Compound, Symmetry, System, Method, Remark, Volume [Å³ per atom], measured
Mg2CdZnO4, P-42m, -, SevenNet-0 (machine-learned potential), -, 13.5, -
WCo2, Immm, -, rev-vdW-DF2, -, 12.0, -
MgCdO2, Pmmn, -, GGA-PBEsol, -, 11.2, -
Cr2MoVN4, P3m1, +0.8% isotropic strain within the (0001) plane, GGA-PBEsol, -, 8.6, -
In2Ga2SbAs3, P4mm, -, r2SCAN meta-GGA, -, 23.0, -
Hf2CAl, R3m, -, MACE-MPA-0 (machine-learned potential), -, 16.6, -
zircon-type LuVO4, I41/amd, -, PET-OMat-S (machine-learned potential), -, 13.1, "volume 12.80 Å³/atom (298 K, diffraction)"
Zr3TiN2, Amm2, -, HSE06 hybrid DFT, -, 15.0, -
CuBOSe, Cc, P = 6 GPa, r2SCAN meta-GGA, -, 12.1, -
Li2TiF6 (lithium hexafluorotitanate), P-31m, -, LAK, -, 10.0, Li2TiF6 (P42/mnm): volume 10.64 Å³/atom (diffraction)
NiRh2, Immm, -, MACE-MPA-0 (machine-learned potential), -, 13.3, -
InGaAl4Sb6, P3m1, -, PET-MAD-S 1.6 (machine-learned potential), -, 30.3, -
ZrTiSi2, P21/m, -, DFT-LDA, -, 15.7, -
Ga2Se5, I4/m, -, SevenNet-0 (machine-learned potential), -, 26.7, -
YZr2N3, P-3m1, -, GGA-PBEsol, -, 12.5, -
CaZnCu, P4/nmm, -, MACE-MPA-0 (machine-learned potential), -, 21.1, -
HfGe, Fm-3m, -, AM05, -, 19.2, -
TaRhZn2, P4mm, -, HSE06 hybrid DFT, -, 15.0, -
SnHf2SiO8, C2/m, -, r2SCAN meta-GGA, -, 11.2, -
ZnGa2GeN4, Pmm2, -, PET-OMat-S (machine-learned potential), -, 11.8, -
Ti6PdSn2, P-62m, -, r2SCAN+SOC, -, 18.0, -
TiRh2, P63/mmc, -, r2SCAN+rVV10, -, 14.2, -
Sr3Al2As4, C2/c, +0.75% isotropic strain within the (100) plane, PET-OMat-S (machine-learned potential), -, 27.8, -
Co4CuAgAl4, Pm, -, GGA-PBEsol, -, 12.5, -
LaRu2GeP, I4mm, -1% isotropic strain within the (001) plane, r2SCAN meta-GGA, -, 17.8, -
Fe3SnAl2, P4/mmm, -, HSE03, doubtful, 15.5, -
AlSiP, P3m1, -, r2SCAN meta-GGA, -, 20.5, -
In3Ga3Sb2P4, Cm, +1.6% isotropic strain within the (001) plane, CHGNet 0.3.0+D3(BJ) (machine-learned potential), -, 24.7, -
Mg2La2Pd, I4/mmm, -, GGA-PBEsol, -, 26.2, -
In3Al3As2N3Sb, Cm, -, PET-OMAD-S (machine-learned potential), -, 19.1, -
Pt8Ni2ZnHg, I4/mmm, -, GGA-PBEsol, -, 14.5, -
ZrTaTi2, Fm-3m, -, DFT-LDA, -, 17.2, -